DFT results

r2SCAN gives Na2PtSi2 [P-3m1] an atomic volume of 28.6 Å³ per atom.

r2SCAN gives C54 TiSi2 [Fddd] (at 1.5 GPa) an atomic volume of 13.8 Å³ per atom. Experiment gives TiSi2 (Fddd) at ambient pressure a volume of 14.14 Å³/atom (diffraction).

r2SCAN predicts that Al3As2Sb [P3m1] has an atomic volume of 25.0 Å³ per atom.

PBE predicts that Mo3CrCN3 [#6] has an atomic volume of 9.8 Å³ per atom.

MACE-MPA-0+D3(BJ) (machine-learned potential) predicts that β-Sn3N4 [#176] has an atomic volume of 16.8 Å³ per atom.

AM05 gives Ti2Ag [#139] an atomic volume of 16.7 Å³ per atom.

PBE+D3(BJ) gives InAs [#216] (at 3 GPa) an atomic volume of 27.3 Å³ per atom. Experiment gives InAs (F-43m) at ambient pressure a volume of 27.79 Å³/atom (diffraction).

PBE+U gives Zn4InMnO7 [#194] an atomic volume of 12.4 Å³ per atom.

PBE+U predicts that LiMgCr3O7 [P21/m] has an atomic volume of 10.9 Å³ per atom.

PBE predicts that AuScF4 [#166] has an atomic volume of 14.0 Å³ per atom.

r2SCAN predicts that HgS [P63mc] (started as P63mc (form 2)) has an atomic volume of 26.2 Å³ per atom. Measurements on HgS (F-43m) find a volume of 25.05 Å³/atom (diffraction).

PBE predicts that TaRe [Cmmm] (+0.5% uniaxial strain along [010]) has an atomic volume of 16.3 Å³ per atom.

PBEsol gives Ca2Hf2SnCl5 [#71] an atomic volume of 23.2 Å³ per atom.

PBE gives L12 AuAg3 [Pm-3m] an atomic volume of 17.9 Å³ per atom.

LDA gives LiInS2 [#156] an atomic volume of 21.8 Å³ per atom. As measured, LiInS2 (Pna21) has a volume of 22.43 Å³/atom (diffraction).

PBEsol gives PbZn4Te5 [#160] an atomic volume of 30.8 Å³ per atom.

r2SCAN gives KBiO2 [#166] an atomic volume of 17.4 Å³ per atom. In experiments on KBiO2 (C2/c), the volume is 18.92 Å³/atom (diffraction).

PET-OMat-S (machine-learned potential) predicts that Cs4HfSnCl12 [#166] (-3% biaxial strain in the (10-10) plane) has an atomic volume of 33.3 Å³ per atom.

SevenNet-l3i5 (machine-learned potential) predicts that PbHfO3 [#140] has an atomic volume of 14.2 Å³ per atom. Measurements on PbHfO3 (Pbam) find a volume of 14.12 Å³/atom (diffraction).

MACE-MPA-0 (machine-learned potential) gives NbMnFe4 [P-6m2] an atomic volume of 12.6 Å³ per atom.

PBEsol gives ordered InSb0.5As0.5 [#156] an atomic volume of 31.1 Å³ per atom.

PET-OMat-S (machine-learned potential) gives Zr2Co2In [P4/mbm] an atomic volume of 17.1 Å³ per atom.

MS2 predicts that TiSiO4 [#13] has an atomic volume of 9.9 Å³ per atom.

LDA gives Sr2HfRuO6 [#123] (remark: doubtful) an atomic volume of 12.4 Å³ per atom.